{"formula": "rhombohedral CuInSi₂O₆", "sg": "R3", "xc": "hybrid DFT (HSE06)", "calculated lowest direct bandgap [eV]": 2.453}
{"formula": "HfRuGe", "sg": "P-6m2", "xc": "DFT (PBEsol)", "DOS within ~0.2 eV of EF [states/eV per atom]": 0.659, "average vF [10⁵ m/s]": 4.595, "Voigt–Reuss–Hill shear modulus [GPa]": 55.50, "polycrystalline Young's modulus (Hill) [GPa]": 151.7, "elastic tensor component C11 [GPa]": 313.6, "elastic tensor component C12 [GPa]": 231.3}
{"formula": "monoclinic PbCaFeN₂", "sg": "C2/m", "xc": "DFT (PBEsol)", "average volume per atom [Å³ per atom]": 16.1}
{"formula": "Rh3Pt4", "sg": "Immm", "case": "at 4 GPa", "xc": "DFT (r2SCAN)", "longest Rh bond length in the first coordination shell [Å]": 2.783, "relative volume variation [%]": -1.389}
{"formula": "orthorhombic CaMn₂C₂", "sg": "Fddd", "case": "opposite spins on successive (010) layers", "xc": "DFT (LDA)", "remark": "doubtful: it includes the strain energy of another functional's geometry", "energy relative to the FM-initialized state [meV per Mn atom]": 16.29}
{"formula": "orthorhombic Bi₂O₂Se", "sg": "Immm", "case": "using the Bi₂O₂S cell parameters", "xc": "N12", "conduction-band effective mass [m_e]": 0.17, "observed": "unstrained Bi2O2Se (I4/mmm): electron mass = 0.37 m_e (along c)"}
{"formula": "chalcopyrite-type ZnGeP₂", "case": "-1.5% (110) biaxial strain", "xc": "hybrid DFT (HSE06)", "cell length a [Å]": 5.453, "lattice parameter c [Å]": 10.58, "mass density [g/cm^3]": 4.224, "average nearest-neighbor distance [Å]": 2.319, "minimum first-shell distance around Ge [Å]": 2.308, "longest Ge bond length in the first coordination shell [Å]": 2.321, "observed": "unstrained ZnGeP2 (chalcopyrite, I-42d): a = 5.465, c = 10.771 Å (298 K), density = 4.17 g/cm³"}
{"formula": "rhombohedral Sr₈Ir₄CoCu₃", "sg": "R3m", "xc": "DFT (LDA)", "DOS within ~0.4 eV of EF [states/eV per atom]": 0.696, "spin polarization around the Fermi energy [%]": -16.72, "largest on-site spin moment [μB]": 0.888}
{"formula": "monoclinic Y₄SnSbS₂", "sg": "P2/m", "case": "-1.6% (010) biaxial strain", "xc": "DFT (r2SCAN)", "average volume per atom [Å³ per atom]": 25.1}
{"formula": "tetragonal Y₂HfIr₃", "sg": "P4/mmm", "xc": "MS0", "formation energy per atom [eV atom⁻¹]": -0.81}
{"formula": "orthorhombic ordered Ba₀.₅Ca₀.₅HfO₃", "sg": "Pmm2", "xc": "SevenNet-l3i5 (machine-learned potential)", "K0 [GPa]": 145}
{"formula": "monoclinic IrCo₄Ni₃", "sg": "C2/m", "xc": "DFT (r2SCAN)", "calculated energy gap [eV]": 0.00}
{"formula": "hexagonal VCrCo₆", "sg": "P6̄m2", "xc": "DFT (PBEsol)", "remark": "without LO-TO splitting", "maximum zone-center phonon frequency (no LO-TO splitting) [1/cm]": 322}
{"formula": "tetragonal ordered ZrCuGe₀.₅Si₀.₅Sb", "sg": "P4̄m2", "xc": "PET-OMat-S (machine-learned potential)", "lowest ω_opt(Γ) (< 0 if imaginary) [1/cm]": 66.73}
{"formula": "tetragonal IrPtNi₃Al₅", "sg": "P4mm", "xc": "SevenNet-l3i5 (machine-learned potential)", "formation energy per atom [eV atom⁻¹]": -0.79}
{"formula": "orthorhombic MnFePdNi", "sg": "Pmmm", "xc": "DFT (LDA)", "DOS within ~0.4 eV of EF [states/eV per atom]": 0.964, "largest on-site spin moment [μB]": 2.987}
{"formula": "orthorhombic CdTiO₃", "sg": "Pnma", "case": "[001] axis strained by +1.6%, remaining dimensions unchanged", "xc": "EV93", "median photon energy hν for optical transitions [eV]": 4.900}
{"formula": "rhombohedral ordered Rb₀.₅NaLi₁.₅P", "sg": "R3̄m", "xc": "DFT (PBEsol)", "lowest ω_opt(Γ) (< 0 if imaginary) [1/cm]": -74.89}
{"formula": "orthorhombic ordered Sc₀.₆In₀.₄N", "sg": "Immm", "case": "+3% (100) biaxial strain", "xc": "DFT (PBEsol)", "calculated energy gap [eV]": 0.73}
{"formula": "N-Nb₂O₅", "sg": "C2/m", "xc": "DFT (r2SCAN)", "calculated lowest direct bandgap [eV]": 2.574, "observed": "Nb2O5 (orthorhombic, Pbam): band gap = 3.5 eV"}
{"formula": "triclinic C₄N₅Te₃", "sg": "P1̄", "xc": "r2SCAN+D3(BJ)", "average volume per atom [Å³ per atom]": 16.4}
{"formula": "orthorhombic MnFe₄Ni₃", "sg": "Pmm2", "xc": "AM05", "remark": "doubtful", "DOS within ~0.2 eV of EF [states/eV per atom]": 1.152, "spin polarization around the Fermi energy [%]": -7.47, "largest on-site spin moment [μB]": 2.583}
{"formula": "CaAu3Ni2", "sg": "P6/mmm", "case": "on the lattice of BaAu3Ni2", "xc": "r2SCAN+rVV10", "remark": "doubtful: the cells may be in different spin or electronic states, so their differences needn't come from the stated change", "DOS within ~0.2 eV of EF [states/eV per atom]": 0.545}
{"formula": "trigonal Cd₂Hg₄S₃Se₃", "sg": "P3m1", "case": "+1.2% (0001) biaxial strain", "xc": "r2SCAN0", "calculated lowest direct bandgap [eV]": 1.186}